Crystal; Symmetry; Case; Method; Remark; Result; experiment
Cd5Zn2Se7; R3m; Bi substituting for Se (site 3 of 7), 1 in 21; r2SCAN+rVV10; doubtful: it includes the strain energy of another functional's geometry; substitution energy 2.63 eV; -
K4InBr5; I4/m, tetragonal; -; DFT (PBEsol); -; E_f -1.62 eV atom⁻¹; -
Ti4CSb2; I4/mmm; (001) surface, 21.0 Å film; MS-PBEl; doubtful: it includes the strain energy of another functional's geometry; γ_surf 0.71 J m-2; -
SrPbSe2(11-20); R-3m, rhombohedral; 6.5 Å thick film; DFT-LDA; doubtful: it includes the strain energy of another functional's geometry; γ_surf 0.85 J m-2; -
Ga6NP5; C222, orthorhombic; neutral copper interstitial defect (Cu_i), vs. pure elements, 24 atoms/cell; MS0; doubtful: it includes the strain energy of another functional's geometry; formation energy 2.25 eV; -
NaSrAs; F-43m; (110) surface, 15.1 Å film; revTPSS; -; ionization potential (IP) 3.56 eV; -
La2Pd4AgSb3; C222, orthorhombic; bismuth replacing antimony (Bi_Sb) (5-fold site), sublattice concentration 1/9; r2SCAN+SOC; doubtful: it includes the strain energy of another functional's geometry; substitution energy 0.85 eV; -
La2Zn2AsSbO2; P4mm; Ga substituting for Zn, 25% Ga; r2SCAN meta-GGA; -; "lattice parameter a 4.222 Å; unit-cell edge length c 9.207 Å; average distance from the dopant site to its 8 nearest neighbors 2.827 Å; relative variation of the volume per atom 1.377 %"; -
PdZrWSe6; -; As substituting for Se (site 4 of 6) in a sheet, 1 in 18; HSE06 hybrid DFT; -; substitution energy 0.58 eV; -
wurtzite MgTe; -; rhenium replacing magnesium (Re_Mg), sublattice concentration 1/24; r2SCAN meta-GGA; -; substitution energy 5.56 eV; -
AgC4N3; Ima2, orthorhombic; -; HISS; doubtful; me* 2.82 m_e; -
RbCl2F; P4/mmm, tetragonal; -; r2SCAN meta-GGA; doubtful; harmonic mean of the directional hole effective masses 2.368 m_e; -
HfGa2-type TiAl2; -; nickel replacing titanium (Ni_Ti), sublattice concentration 1/8; OFR2; doubtful: it includes the strain energy of another functional's geometry; substitution energy 0.96 eV; -
Ga4NP2As; P3m1; neutral Ga-on-As antisite, 32-atom cell, from the pure elements; r2SCAN+D3(BJ)-ATM; -; formation energy 1.56 eV; -
Ba2GaAsP; Pmmn, orthorhombic; neutral antisite gallium on the arsenic sublattice (Ga_As), vs. pure elements, 30 atoms/cell; DFT (PBEsol); -; formation energy 2.00 eV; -
MgNiO3(0001); R-3, rhombohedral; 13.5 Å thick film; r2SCAN+rVV10; -; ionization potential (IP) 7.65 eV; -
VCo3; Pm-3m; Bi substituting for V, 1 in 8; PET-OMAD-S (machine-learned potential); -; substitution energy 2.92 eV; -
MoRh3Zn2(110); P4/mmm, tetragonal; 8.0 Å thick film; optB88-vdW; -; near-Fermi-level density of states (DOS, window half-width ≈ 0.2 eV) 0.643 states/eV per atom; -
B2 MnPd; -; -; r2SCAN meta-GGA; not the ground state; lattice parameter a 3.110 Å; a = 3.15 Å (diffraction)
UCo2Si2; Fmmm; -; DFT (PBEsol); -; "lattice parameter a 5.419 Å; unit-cell edge length b 5.424 Å; unit-cell edge length c 9.481 Å"; -
CoPS(010); Pmn2_1, orthorhombic; 17.5 Å thick film; HISS; -; calculated energy gap 0.00 eV; bulk CoPS (pyrite-type derivative, tetragonal): band gap = 0.4 eV (298 K)
Ba2ZnHg3Al2Ge2; C2; -; DFT (PBEsol); -; "near-Fermi-level density of states (DOS, window half-width ≈ 0.4 eV) 0.333 states/eV per atom; enthalpy of mixing ΔH_mix from the Imm2 end members BaZn2AlGe and BaHg2AlGe -15.44 meV/atom"; -
RbFeO6I; P312, trigonal; neutral oxygen self-interstitial (O_i), vs. pure elements, 27 atoms/cell; r2SCAN meta-GGA; -; formation energy 2.96 eV; -
In3PSb2; P3m1, trigonal; selenium replacing phosphorus (Se_P) (site 2 of 2), sublattice concentration 1/6; r2SCAN meta-GGA; -; "lattice parameter a 4.516 Å; unit-cell edge length c 21.99 Å; average distance from the dopant site to its 4 nearest neighbors 2.836 Å; relative variation of the volume per atom 1.167 %"; -